Calculated properties

Formula	Symmetry	Case	experiment	Method	Remark	Result
ZnAlAsTe	R3m, no. 160	-	-	DFT-r2SCAN	-	volume 25.5 Å³ per atom
CuAgZnGeS4	I-4, no. 82	-	-	DFT-HSE06	-	highest zone-centre vibration of the computed cell 380.0 cm⁻¹; energy of mixing from Cu2ZnGeS4 and Ag2ZnGeS4 in the I-42m structure 10.70 meV/atom
orthorhombic PtSi	-	-	-	DFT (LDA)	-	density of states within about 0.2 eV of the Fermi level 0.222 states/eV per atom
Mg4ZnGa	P4/mmm, no. 123	-	-	SevenNet-0 (machine-learned potential)	-	lowest optical phonon at the zone centre (negative if imaginary) 53.74 cm⁻¹
Cd2AsCl	I-42d, no. 122	-	-	rev-vdW-DF2	-	computed band gap 0.47 eV
delafossite CuGaO2	R-3m, no. 166	-	highest zone-centre phonon = 729 cm⁻¹ (rhombohedral delafossite, Raman spectroscopy)	PET-OMat-S+D3(BJ) (machine-learned potential)	without LO-TO splitting	highest zone-center phonon frequency 695 cm⁻¹
Ga4NP2Sb	P-4m2, no. 115	-	-	SevenNet-l3i5 (machine-learned potential)	without LO-TO splitting	highest zone-center phonon frequency 346 cm⁻¹
Ca2AuO2Cl	R-3m, no. 166	-	-	DFT-PBEsol	without LO-TO splitting	highest zone-center phonon frequency 605 cm⁻¹
MnNi5	Cmmm, no. 65	[100], [010] shear strain component = +3.38%	-	DFT (LDA)	-	computed band gap 0.00 eV
Sr4AsBiO	I4mm	on the lattice of Sr4PBiO	-	DFT-r2SCAN	-	computed smallest direct gap 1.486 eV
SbAsS2F2	Pmn21, no. 31	-	-	DD-r²SCANH	-	computed smallest direct gap 2.396 eV
Sn2SeTe	P4/nmm	on the lattice of Pb2SeTe	-	DFT-r2SCAN	-	mean distance to the nearest neighbour 2.881 Å; mean distance from the Sn site to its 6 nearest neighbours 3.186 Å